PET-OMat-S+D3(BJ) (machine-learned potential) run on Bi2Sb4Te9 in C2/m finished: lowest optical phonon at the zone centre (negative if imaginary) = 35.55 cm⁻¹
r²SCAN+rVV10 run on In3AlNP3 in Amm2, neutral In vacancy (next to 1 N), 32-atom cell finished: net spin moment of the cell = 1.033 μB, largest spin moment on one atom = 0.481 μB
DFT (PBE) run on tetragonal BaTiO3 in P4mm, neutral barium vacancy defect (VBa), 40-atom supercell finished: calculated widest gap near the Fermi level = 2.101 eV, calculated gap between filled and empty levels = 0.000 eV; vs experiment: undoped BaTiO3 (P4mm): band gap = 3.2 eV
WC run on ordered In0.5Al0.5P0.5Sb0.5 in R3m, neutral phosphorus vacancy defect (VP), 28 atoms per supercell, pure elements as reference (remark: doubtful: it includes the strain energy of another functional's geometry) finished: formation energy = 2.67 eV
DFT-LDA run on FeCo3 in C2/c, (001) surface plane, 4.0 Å thin film finished: work function = 3.93 eV
HSE06 hybrid DFT run on GeBiSbSe4 in R3m, 2D form, 2 monolayers (remark: doubtful: the step to a band edge, which was taken from another method's bands, may not hold here) finished: work function = 4.88 eV
DFT (PBEsol) run on GaGeTe, neutral germanium vacancy defect (VGe) in a sheet, 24 atoms per supercell, pure elements as reference finished: formation energy = 1.91 eV
HSE06@PBE run on monoclinic InSe, 2D form, 1-layer-thick film finished: calculated smallest direct gap = 2.662 eV; vs experiment: bulk InSe (hexagonal layered): smallest direct gap = 1.4 eV
DFT (PBEsol) run on MnNi2TiO6 in R3, cobalt-for-nickel substitution (CoNi) (site 1 of 2), 1/8 substitution (remark: doubtful) finished: substitution energy = 0.09 eV
DFT (PBEsol) run on ordered InAs0.75P0.25 in P-43m, neutral phosphorus vacancy defect (VP), 32 atoms per supercell, pure elements as reference (remark: doubtful: it includes the strain energy of another functional's geometry) finished: formation energy = 2.73 eV
DFT (PBEsol) run on TaSi2, (001) film, about 8 Å thick, with Al for the outermost Si finished: work function = 3.22 eV
SCAN run on AlSb finished: calculated widest gap near the Fermi level = 1.393 eV, calculated gap between filled and empty levels = 1.393 eV; vs experiment: band gap = 1.58 eV (indirect)
r2SCAN meta-GGA run on ordered Mg0.5Hg0.5In2S4 in F-43m finished: lattice constant a = 10.87 Å
MACE-MPA-0 (machine-learned potential) run on Sc2InAl3N6 in Amm2, neutral nitrogen vacancy defect (VN) (site 2 of 6), 24 atoms per supercell, pure elements as reference finished: formation energy = 1.39 eV
DFT (PBE) run on Cs2ZrPAs in Immm, (100) surface plane, 10.4 Å thin film finished: mean distance to the nearest neighbour = 2.923 Å, distance between the film's outermost nuclei = 9.127 Å, shortest distance between two atoms = 2.402 Å
r2SCAN meta-GGA run on ordered Ta0.5Nb0.5Ru in P4/mmm, (110) surface plane, 4.3 Å thin film finished: density of states within about 0.2 eV of the Fermi level = 0.906 states/eV per atom
DFT-LDA run on MoSSe in P-6m2, phosphorus-for-sulfur substitution (PS), 1/8 substitution finished: calculated widest gap near the Fermi level = 0.368 eV, calculated gap between filled and empty levels = 0.000 eV; vs experiment: MoSSe (P3m1): optical gap = 1.78 eV (film, 1 layer, 0 K, photoluminescence of the neutral exciton)
r2SCAN meta-GGA run on ordered Sc0.5In0.5N in P4/mmm, (110) surface plane, 9.1 Å thin film finished: ionization energy = 3.88 eV
RPBE run on InGaAsBi in Pmm2, neutral indium on the bismuth site (InBi), biaxial ε_∥ = +2.4% on (100) ≡ {100}_tet, 32 atoms/cell finished: density of states within about 0.4 eV of the Fermi level = 0.183 states/eV per atom
DFT (PBEsol) run on FeNi6 in C2/m, (100) surface plane, 8.2 Å thin film finished: density of states within about 0.2 eV of the Fermi level = 1.370 states/eV per atom, spin polarisation near the Fermi level = -74.57 %, largest spin moment on one atom = 2.752 μB
GFN1-xTB (tight binding) run on chlorargyrite (AgCl) finished: shear modulus (Hill average) = 8.93 GPa, Young's modulus (Hill average) = 25.58 GPa, elastic constant C11 = 105.2 GPa, elastic constant C12 = 42.25 GPa, elastic constant C44 = 2.41 GPa, Poisson's ratio (Hill average) = 0.433; vs experiment: shear modulus = 8.1 GPa (rocksalt), Young's modulus = 19.98 GPa (face centered cubic), C11 = 60.1 GPa (NaCl type, single crystal, 298 K), C12 = 35.8 GPa (295 K), C44 = 6.25 GPa (single crystal, 293 K, ultrasonic), Poisson's ratio = 0.414 (isotropic average of measured elastic constants)
DFT (PBEsol) run on ordered Ga0.5Al0.5N in P3m1, germanium-for-gallium substitution (GeGa) (site 2 of 2), 1/8 substitution finished: lattice constant a = 3.158 Å, lattice constant c = 10.25 Å, mean distance from the doped site to its 4 nearest neighbours = 1.927 Å, change in volume per atom = 1.161 %
DFT (PBEsol) run on VOF in R-3m, lead-for-vanadium substitution (Pb(V)), 1/8 substitution finished: lattice constant a = 3.356 Å, lattice constant c = 20.61 Å, mean distance from the doped site to its 8 nearest neighbours = 2.475 Å, change in volume per atom = 17.24 %
DFT (PBE) run on FeSb2, (001) slab, ca. 8 Å thick, outermost iron exchanged for chromium finished: density of states within about 0.2 eV of the Fermi level = 0.959 states/eV per atom, spin polarisation near the Fermi level = -21.94 %, largest spin moment on one atom = 3.358 μB